## MoOsIrPt(001) (space group P2/m)
RPBE results
adsorption energy of N by RPBE: -0.33 eV
adsorption energy of O by RPBE: 0.32 eV
adsorption energy of N less that of O by RPBE: -0.65 eV

## Sc3AlO6 (space group R-3)
r2SCAN meta-GGA results
electron self-trapping energy: 0.25 eV
depth of the self-trapped electron's level: 0.82 eV
depth of the level of an electron self-trapped on Sc: 0.82 eV

## MgCrO4 (space group Pnma)
HSE06 hybrid DFT results
computed band gap: 3.99 eV

## ZnAs2O4 (space group P42/mbc)
r2SCAN+rVV10 results
volume: 14.0 Å³/atom
measured: ZnAs2O4 (P21/c): volume 14.33 Å³/atom (diffraction)

## Bi4Si3S12 (space group I-43d)
r2SCAN+rVV10 results
bulk modulus: 29 GPa

## CsRbSiTe3 (space group P-1)
r2SCAN+rVV10 results
energy of formation: -0.82 eV/atom

## KAg2Se2 (space group P4/mmm), no spin
r2SCAN meta-GGA results
density: 5.47 g/cm³
states at Fermi level: 0.273 per eV per atom

## Li4MgN2 (space group R-3m)
r2SCAN meta-GGA results
volume: 9.3 Å³/atom

## SiP2O7NH3 (space group P3)
r2SCAN+rVV10 results
net moment: 0.00 μB/atom

## SrIrPb2(010) (space group Cmcm), slab: large
RPBE results
adsorption energy of CH3 by RPBE: 0.85 eV

## Zn3BeS4(110) (space group Pmn21)
r2SCAN+rVV10 results
surface energy: 0.67 J/m2

## Ti2InN (space group P-3m1)
r2SCAN meta-GGA results
volume: 14.7 Å³/atom

## Li2SrBr4 (space group C2/m), (40-1) surface
r2SCAN meta-GGA results
surface energy: 0.20 J/m2

## beta-SeO2 (space group Pmc21), (100) surface
r2SCAN+rVV10 results
remark: may be polar
surface energy: 1.48 J/m2

## PbBi8Sc7Te24 (space group R3m)
r2SCAN+rVV10 results
density: 6.64 g/cm³
energy above competing phases: 39 meV/atom
cohesive energy: 3.58 eV/atom
states at Fermi level: 0.13 per eV per atom

## Y3RuSi3 (space group C2/m)
r2SCAN meta-GGA results
energy of formation: -0.92 eV/atom